First-principles data

V2PtSi2 in Immm, on the lattice of V2NiSi2 | HSE (remark: without LO-TO splitting) | highest Γ-point phonon frequency: 696 1/cm
NiAlGe in F-43m, at 8 GPa | LDA | electronic density of states near the Fermi level (within about 0.2 eV): 0.316 states/eV per atom | average v_F: 9.351 10⁵ m/s
AlInGaBAs4 in Pm, at 3 GPa | DD-r²SCANH | calculated direct band gap: 1.125 eV
tetragonal HfTa₂W₃C₆ in P4/mmm, keeping the HfTa₂Nb₃C₆ lattice | r²SCAN | calculated bandgap energy: 0.00 eV
monoclinic CoNi₃Al₂ in P2/m | GGA-PBEsol | lowest zone-centre optic mode frequency (negative when imaginary): 103.8 1/cm
monoclinic Mg₂AgZn₂Hg in C2/m, +0.75% (001) biaxial strain | PET-OMat-S (machine-learned potential) (remark: without LO-TO splitting) | highest Γ-point phonon frequency: 238 1/cm
orthorhombic HfPd₃Au₂ in Cmmm | HSE (remark: without LO-TO splitting) | highest Γ-point phonon frequency: 172 1/cm
tetragonal NaPtPS₄ in I4/mcm | r²SCAN | atomic volume: 23.8 Å^3/atom
tetragonal Al₄AuCu in I422, keeping the Mg₄AuCu lattice | PET-MAD-S 1.6 (machine-learned potential) | lowest zone-centre optic mode frequency (negative when imaginary): 48.98 1/cm
wurtzite CdSe in P63mc, +2% biaxial strain in the (10-10) plane | HSE | calculated direct band gap: 1.407 eV [measured: unstrained CdSe (hexagonal, P63mc): band gap = 1.7 eV]
orthorhombic V₃C₂N in Immm, +1.5% (001) biaxial strain | HISS | electronic density of states near the Fermi level (within about 0.2 eV): 0.385 states/eV per atom | E(ε) − E(0): 9.195 meV/atom | avg. in-plane stress (+ = tension): 11.34 GPa
cubic NiGe in P2₁3 | GGA-PBEsol | atomic volume: 12.6 Å^3/atom [measured: NiGe (Pnma): volume = 13.40 Å³/atom (diffraction)]
fergusonite LuTaO₄ in C2/c, -0.5% uniaxial deformation along [001] | GGA-PBEsol (remark: without LO-TO splitting) | highest Γ-point phonon frequency: 811 1/cm
tetragonal MgZn₄Se₅ in I4̄m2, (001) plane strained biaxially by -4.5%, remaining dimensions unchanged | r²SCAN | mean distance to the closest neighbouring atom: 2.396 Å | minimum first-shell distance around Mg: 2.476 Å | maximum first-shell bond length around magnesium: 2.476 Å
RbHgScF6 in P312, +2.4% uniaxial strain along [11-20], other dimensions held | r²SCAN (remark: without LO-TO splitting) | highest Γ-point phonon frequency: 473 1/cm
rhombohedral Pb₂ZnSnTe₄ in R3̄m | r²SCAN | electronic density of states near the Fermi level (within about 0.2 eV): 0.048 states/eV per atom
B5Bi2As2Sb in R3m, -1% biaxial strain in the (0001) plane | r²SCAN | lattice parameter a: 3.616 Å | length of lattice vector c: 44.99 Å | calculated density: 7.271 g cm⁻³ | mean distance to the closest neighbouring atom: 2.160 Å | minimum first-shell distance around Sb: 2.233 Å | maximum first-shell bond length around antimony: 2.240 Å
zincblende MgSe, under 1.5 GPa | LDA | K_0: 57 GPa [measured: MgSe (Fm-3m): bulk modulus = 62.8 GPa (powder, energy-dispersive X-ray diffraction under pressure)]
orthorhombic Sn₅Ge₄Si in Imm2, under 2 GPa | PET-OMat-S (machine-learned potential) (remark: without LO-TO splitting) | highest Γ-point phonon frequency: 330 1/cm
trigonal InAlPAs in P3m1 | r²SCAN | formation energy from the elements: -0.51 eV/atom
CuAu-ordered AgInSe2 in P-4m2 | HSE | calculated density: 5.610 g cm⁻³ | mean distance to the closest neighbouring atom: 2.625 Å | lattice parameter a: 4.216 Å | length of lattice vector c: 6.339 Å | average distance from the In site to its 4 nearest neighbors: 2.612 Å [measured: AgInSe2 (chalcopyrite, I-42d): density = 5.81 g/cm³ (X-ray)]
rhombohedral Mg₂RuGa₃ in R3̄m | r²SCAN | lattice parameter a: 5.235 Å | length of lattice vector c: 12.43 Å | calculated density: 6.062 g cm⁻³ | mean distance to the closest neighbouring atom: 2.688 Å | minimum first-shell distance around Ga: 2.564 Å | maximum first-shell bond length around gallium: 3.081 Å
Ti4TaPd3 in P4/mmm | r²SCAN | electronic density of states near the Fermi level (within about 0.2 eV): 1.073 states/eV per atom
hexagonal Sc₂AlO in P6₃/mmc | GGA-PBEsol | atomic volume: 15.3 Å^3/atom
wurtzite GaP, under 0.5 GPa | GGA-PBEsol | atomic volume: 19.9 Å^3/atom [measured: GaP (F-43m) at ambient pressure: volume = 20.24 Å³/atom (diffraction)]
orthorhombic Ge₂Sc in Fmmm | MACE-MPA-0 (machine-learned potential) (remark: doubtful: it relaxed to a cell whose proportions differ from the given one's by over 8%) | atomic volume: 19.2 Å^3/atom
tetragonal Zr₃NbV₄Ge₄ in I4mm | GGA-PBEsol | lowest zone-centre optic mode frequency (negative when imaginary): 111.3 1/cm
tetragonal Mg₄SeTe₃ in I4̄2m, +0.8% (001) biaxial strain | GGA-PBEsol | calculated direct band gap: 2.131 eV
antiperovskite Fe₃PtN | MACE-MPA-0 (machine-learned potential) | formation energy from the elements: -0.23 eV/atom
orthorhombic CdZn₃S₂Se₂ in Amm2 | evGW0@PBEsol | calculated direct band gap: 2.241 eV
cubic Rb₂PbZnF₆ in Fm3̄m, under 5 GPa | DD-PBE0 | calculated direct band gap: 8.129 eV
trigonal V₂PtS₄Se₂ in P3m1 | r²SCAN+D3(BJ) | atomic volume: 18.9 Å^3/atom